According to PET-OMAD-S+D3(BJ) (machine-learned potential), tetragonal LaOI [#129] has a V/N of 24.3 Å^3/atom. As measured, LaOI (P4/nmm) has a volume of 26.12 Å³/atom (diffraction).

According to DFT (r2SCAN), Si7C [C2/m] (+2.25% biaxial strain in the (001) plane) has a longest C–X distance (X = first-shell neighbor) of 2.159 Å and a perpendicular strain ε_⊥ along the (001) normal of -0.999 %.